{"formula": "Bi4TaV3O16", "sg": "No. 5", "xc": "r2SCAN+U", "shear modulus [GPa]": 38, "Young's modulus [GPa]": 102}
{"formula": "Sc(C2H3O3N2)(OH)F", "sg": "P-1", "xc": "HSE06, of the electrons alone, at long wavelengths", "birefringence": 0.229, "refractive index": 1.412}
{"formula": "MgBe3Te4", "sg": "No. 121", "xc": "DD-r2SCANH with spin-orbit coupling", "excess of the least direct gap over the band gap by DD-r2SCANH [eV]": 0.00}
{"formula": "NbWO5", "sg": "No. 85", "xc": "derived from displacements and Berry phases for the dielectric response (r2SCAN+U)", "lowest polar vibration [cm⁻¹]": 201}
{"formula": "MgW2O7", "sg": "No. 11", "xc": "r2SCANh", "static dielectric constant": 18.2}
{"formula": "CuZnAsO4", "sg": "No. 62", "xc": "r2SCAN+U", "formation energy [eV/atom]": -1.33}
{"formula": "K3Na3Sc2In4O12", "sg": "No. 12", "xc": "r²SCAN", "volume [Å³/atom]": 13.2}
{"formula": "sillenite-type Bi12TiO20", "case": "carriers: electrons", "xc": "HSE06 without spin-orbit coupling, at 300 K", "density-of-states mass of the electrons in HSE06 without spin-orbit coupling [mₑ]": 1.61}
{"formula": "TiPd5Hg2", "sg": "No. 123", "xc": "PBEsol", "formation energy [eV/atom]": -0.45}
{"formula": "InGeSiP", "sg": "Pmm2", "xc": "DD-RSH-CAM with spin-orbit coupling", "calculated excess of the least direct gap over the band gap by DD-RSH-CAM [eV]": 0.00}
{"formula": "Li2Sn2Te3", "sg": "R-3m", "xc": "r2SCAN+rVV10", "static dielectric constant": 181.6}
{"formula": "Cu11Zn6GeSe3S15", "sg": "No. 157", "xc": "r²SCAN", "formation energy [eV/atom]": -0.51}
{"formula": "Hf3Zr4GeO16", "sg": "No. 111", "case": "wavelength: 506", "xc": "HSE06 with independent particles, at long wavelengths", "long-wave refractive index by independent particles on HSE06's bands": 2.06, "long-wave birefringence by independent particles on HSE06's bands": 0.055}
{"formula": "Ac2OTe4", "sg": "No. 38", "xc": "r2SCAN, for the best-conducting or the mean polarisation", "energy of the lowest plasmon for the best-conducting or the mean polarisation [eV]": 2.66}
{"formula": "Heusler Co2MnSi", "sg": "Fm-3m", "case": "(210) surface", "xc": "r²SCAN", "surface energy [J/m2]": 2.65}
{"formula": "MnRhO4", "sg": "P21/c", "xc": "r2SCAN+U", "density [g/cm³]": 6.24, "energy above competing phases [meV/atom]": 21, "states at Fermi level [per eV per atom]": 0.11}
{"formula": "Cs2YAuBi2", "sg": "No. 72", "xc": "HSE06", "calculated least direct gap [eV]": 1.50, "calculated band gap with spin-orbit coupling [eV]": 1.34}
{"formula": "La2Cu2O5", "sg": "Pbam", "xc": "r²SCAN", "density [g/cm³]": 7.21, "energy above competing phases [meV/atom]": 13, "cohesive energy [eV/atom]": 5.71}
{"formula": "Al6W3O16", "sg": "P-1", "xc": "r2SCAN+U", "bulk modulus [GPa]": 212}
{"formula": "CaPb4Se5", "sg": "No. 166", "xc": "HSE06", "calculated least direct gap [eV]": 1.05}
{"formula": "bismuthinite (Bi2S3)", "measured": "volume 25.35 Å³/atom (diffraction)", "xc": "r2SCAN+D4", "volume [Å³/atom]": 25.3}
{"formula": "Li2Ag4Te3", "sg": "No. 13", "xc": "r2SCAN+D4 with the gap of HSE06, with independent particles", "film's extinction coefficient k at 248 nm": 2.26, "film's refractive index n at 248 nm": 2.87}
{"formula": "Tl2Cd3Te4", "sg": "No. 62", "xc": "r2SCAN+rVV10", "volume [Å³/atom]": 33.4}
{"formula": "AlAsO4", "sg": "No. 65", "case": "temperature: 300", "xc": "Boltzmann equation in r2SCAN", "mean lattice thermal conductivity at 300 K by the Boltzmann equation in r2SCAN [W/(m K)]": 48.95, "lattice thermal conductivity in its worst direction at 300 K by the Boltzmann equation in r2SCAN [W/(m K)]": 25.66, "ratio of the best direction's lattice thermal conductivity to the worst's at 300 K by the Boltzmann equation in r2SCAN": 2.70, "mean width of the phonons, as a share of their frequency, at 300 K by the Boltzmann equation in r2SCAN [%]": 0.78, "share of the lattice thermal conductivity that is tunnelling between modes at 300 K by the Boltzmann equation in r2SCAN [%]": 0.70}